In the lab, YVO4 (I41/amd) shows a thermal conductivity of 9.5 W/(m K) (single crystal, along c, undoped, approximate literature average), a thermal conductivity of 8.9 W/(m K) (in the basal plane, 295 K, quasi-one-dimensional flash method) and a thermal conductivity of 12.1 W/(m K) (along c, 295 K, quasi-one-dimensional flash method). Within PET-OMat-S (machine-learned potential), YVO4 (I41/amd) is found to have a mean lattice thermal conductivity at 300 K of 7.013 W/(m K), a lattice thermal conductivity across the c axis at 300 K of 5.862 W/(m K), a lattice thermal conductivity along the c axis at 300 K of 9.317 W/(m K) and a mean lattice thermal conductivity at 300 K with a single isotope of each element of 7.025 W/(m K).